First-principles data

## Y6Se11 (Pm, #6)
r²SCAN results
volume: 23.8 Å³/atom

## Al4Pt4Ce (I4/m, #87)
r²SCAN results
volume: 19.2 Å³/atom

## Al3Co2F15 (P2/m, #10)
r2SCAN+U results
volume: 12.8 Å³/atom

## RuUGe (Pnma, #62), no spin
r²SCAN results
volume: 17.8 Å³/atom

## Ag3Th7 (P63mc, #186), no spin
r²SCAN results
volume: 29.8 Å³/atom

## MnHfF8 (C2/c)
r2SCAN+rVV10 results
volume: 11.7 Å³/atom

## Mn2AsCl (P-3m1)
r2SCAN+U+rVV10 results
volume: 21.2 Å³/atom

## NbBiSe2Br5 (F222, #22)
r2SCAN+D4 results
volume: 32.2 Å³/atom

## TaCuO2I2 (Cmcm, #63)
r2SCAN+rVV10 results
volume: 21.1 Å³/atom

## Cd3Na8S7 (R3, #146)
r²SCAN results
volume: 24.3 Å³/atom

## V2Cr2O7 (P-1, #2)
r2SCAN+U results
volume: 9.9 Å³/atom

## NbFeCoGe (F-43m)
r²SCAN results
volume: 12.9 Å³/atom

## RbFeO5S (P21, #4)
r²SCAN results
volume: 17.2 Å³/atom

## CaSO4 (Fmm2, #42)
r²SCAN results
volume: 12.6 Å³/atom
observed: CaSO4 (Cmcm): volume 12.72 Å³/atom (diffraction)

## Y2Co3Ru3B4 (P2/m)
r²SCAN results
volume: 12.0 Å³/atom

## Sc3TlB (Pm-3m)
r²SCAN results
volume: 20.4 Å³/atom
observed: volume 18.47 Å³/atom (diffraction)

## MnO2 (P2/m, #10)
r2SCAN+U results
volume: 9.9 Å³/atom
observed: MnO2 (P42/mnm): volume 9.24 Å³/atom (diffraction)

## kesterite SnZnCu2S4
r2SCAN+rVV10 results
volume: 19.6 Å³/atom
observed: volume 20.02 Å³/atom (293 K, diffraction)

## MgNi11H6 (P-3m1)
PBE results
volume: 8.2 Å³/atom

## ZrBr (P-6m2, #187)
r2SCAN+rVV10 results
volume: 24.6 Å³/atom
observed: ZrBr (R-3m): volume 24.86 Å³/atom (diffraction)

## VAuO4 (P42/m, #84)
PBE results
volume: 18.8 Å³/atom

## TlSe-type InKS2 (I4/mcm, #140)
r²SCAN results
volume: 25.6 Å³/atom
observed: InKS2 (C2/c): volume 27.91 Å³/atom (diffraction)

## BiLaO2Te (Pnma, #62)
r²SCAN results
volume: 21.3 Å³/atom

## BiTeI (Pnma)
r2SCAN+rVV10 results
volume: 37.1 Å³/atom